Calculated properties

- gamma-Si3N4 [Fd-3m]: GW (G0W0@r2SCAN) calculated bandgap 5.5 eV [measured: band gap = 4.8 eV (cubic spinel, powder, soft X-ray absorption and emission spectroscopy)]
- C15H15NO5 [P-1, #2]: r2SCAN+rVV10 calculated bandgap 2.2 eV
- SnPt4Ca2Si3 [P-4m2, #115]: r²SCAN calculated bandgap 0.0 eV
- Tl2KCs3H6 [P-3m1, #164]: HSE06 calculated bandgap 2.1 eV
- MgH2P2O7 [C2/c, #15]: HSE06 calculated bandgap 7.9 eV
- U3K3GeS8 [R-3m, #166]: HSE06 calculated bandgap 0.7 eV
- Cu2BiBr6 [P-1, #2]: r2SCAN+U+rVV10 calculated bandgap 0.3 eV
- BiN2F5 [Immm, #71]: HSE06 calculated bandgap 4.4 eV